DFT results

r²SCAN predicts that GaMoO$_4$ (#88) (remark: doubtful: two programs disagree under PBEsol) has a largest atomic spin magnetic moment of 0.925 μB.
r²SCAN predicts that Mn substituting for Li in LiCu3TiTe4 (P-43m) (1 in 4) (remark: doubtful: the run may have ended in a false, metastable or unconverged electronic or spin state) has a largest atomic spin magnetic moment of 4.236 μB.
r²SCAN gives $\mathrm{Mn_{Nb}}$ in rhombohedral perovskite KNbO$_3$ (1 of 7 replaced) a largest atomic spin magnetic moment of 2.734 μB.
HSEsol predicts that LiVO2 (I41/amd) has a largest atomic spin magnetic moment of 1.599 μB.
GGA-PBEsol predicts that double perovskite IrMgO$_6$Sm$_2$ (remark: doubtful) has a largest atomic spin magnetic moment of 5.017 μB.
DFT-LDA predicts that a 2D form of CoF$_{12}$Sb$_2$ (#2) (layer count 2) has a largest atomic spin magnetic moment of 2.601 μB.
TASK gives $\mathrm{I_{Se}}$ (next to 3 Ti) in S$_2$Se$_4$Sn$_2$Ti (#164) (1 of 16 replaced) a largest atomic spin magnetic moment of 0.370 μB.
HSE predicts that the (10-10) surface of NiGaF6 (R-3) (4.2 Å film) has a largest atomic spin magnetic moment of 2.192 μB.
r²SCAN predicts that the (010) facet of Au$_2$BaSe$_4$V (#23) (film thickness 7.8 Å) has a largest atomic spin magnetic moment of 1.179 μB.
r²SCAN gives the (100) surface of USbSe (P4/nmm) (4.1 Å film) (remark: doubtful: differences from other cells or methods may come from unequal k-meshes, smearings or other settings) a largest atomic spin magnetic moment of 2.592 μB.
r²SCAN gives a (11-20) film of RbCrVCl6 (about 9 Å thick, with Br for the outermost Cl) a largest atomic spin magnetic moment of 3.221 μB.
HSEsol predicts that O$_7$Ti$_2$V$_2$ (#2) (remark: doubtful: the run may have ended in a false, metastable or unconverged electronic or spin state) has a largest atomic spin magnetic moment of 1.960 μB.
GGA-PBEsol gives M'-GdO$_4$Ta a largest atomic spin magnetic moment of 6.784 μB.
HISS predicts that the (110) facet of BiMnO$_4$ (#141) (film thickness 10.2 Å) has a largest atomic spin magnetic moment of 2.265 μB.
GGA-PBEsol predicts that Mo substituting for Nb in GaNbO4 (I-4) (1 in 4) (remark: doubtful: two programs disagree under PBEsol) has a largest atomic spin magnetic moment of 0.687 μB.
DFT-LDA gives a 2D form of Cl$_4$MoOTl (#5) (layer count 2) (remark: doubtful) a largest atomic spin magnetic moment of 0.533 μB.
HISS gives $\mathrm{Cl_{O}}$ (site 2 of 3) in La$_2$O$_6$W (#14) (4.17% Cl substitution) (remark: doubtful: differences from other cells or methods may come from unequal k-meshes, smearings or other settings) a largest atomic spin magnetic moment of 0.478 μB.
HSE gives the (110) facet of CrH$_6$Rb$_3$ (#225) (film thickness 12.3 Å) a largest atomic spin magnetic moment of 2.426 μB.
r²SCAN gives the (11-20) facet of BaCoO$_6$Os (#149) (film thickness 7.6 Å) a largest atomic spin magnetic moment of 2.642 μB.
HSE predicts that a (001) surface slab of Co$_2$Pt (roughly 11 Å in thickness, outermost Co sites occupied by Rh) has a largest atomic spin magnetic moment of 2.304 μB.
r2SCAN+rVV10 gives NiBiF5 (C2/c) (remark: not the ground state) a largest atomic spin magnetic moment of 1.754 μB.
GGA-PBEsol gives the (001) facet of AsCrPd (#62) (film thickness 11.3 Å) (remark: doubtful: the result may have an error that comes from the set-up or the analysis) a largest atomic spin magnetic moment of 3.130 μB.
BLYP gives Ca3Co2O6 (R-3c) a largest atomic spin magnetic moment of 2.706 μB. When it is measured, the ordered moment is 5.25 μB (trigonal, single crystal, for Co, magnetometry).
r²SCAN gives $\mathrm{N_{S}}$ (site 2 of 3) in a sheet of HfPt$_2$S$_3$Se$_3$ (1 of 9 replaced) (remark: doubtful) a largest atomic spin magnetic moment of 0.712 μB.